Calculated properties

According to spline MEAM (force field), open-framework silicon (Si24) (space group Cmcm) has a mean atomic volume of 21 Å3/atom. In experiments on Si (Fd-3m), the volume is 20.02 Å³/atom (diffraction).
According to MACE-MPA-0+D3(BJ) (machine-learned potential), Sr₂ZrTiO₆ (space group Amm2) has a mean atomic volume of 14 Å3/atom.
According to PBE, RuCo₅Ni (space group Cm) (uniaxial strain ε = +2.4% along [010]) has a distance from nickel to the furthest atom in its first coordination sphere of 2.589 angstrom and a ⟨ε⊥⟩ of -0.730 %.
According to r²SCAN, CaBaZr₂O₆ (space group P4mm) has a calculated band-gap energy of 3.5 eV.